Computed values

| Formula | Space group | Case | experimental value | Method | Calculated E_g^dir [eV] |
|---|---|---|---|---|---|
| F | C2/m, No. 12 | P = 1.5 GPa | - | LDA | 2.188 |
| Sc2Mg2S2Se3 | P-3m1, No. 164 | at the lattice parameters of Mg2Ga2S2Se3 | - | rVV10 | 1.521 |
| AlB2N3 | Cm, No. 8 | under uniaxial strain of -3% in the [100] direction | - | PBE0 | 5.428 |
| Ga3Ca3Ge2SbO14 | P321, No. 150 | at the lattice parameters of Sr3Ga3Ge2SbO14 | - | r2SCAN | 3.748 |
| La3O4Br | P4/mmm, No. 123 | - | - | HSE06 | 4.187 |
| cubic Li3Sb | - | +1.2% shear deformation between [110] and [001] | Li3Sb (Fm-3m): smallest direct gap = 3.1 eV (film, optical) | RS-DDH | 3.040 |
| ZnSe (zinc selenide) | - | under uniaxial strain of +0.5% in the [110] direction | unstrained ZnSe (F-43m): band gap = 2.67 eV (300 K, direct) | HSE06 | 2.414 |
| ordered Mg0.25Cd0.75Te | P3m1, No. 156 | at the lattice parameters of MgZn3Te4 | - | GW (G₀W₀@PBE) | 2.355 |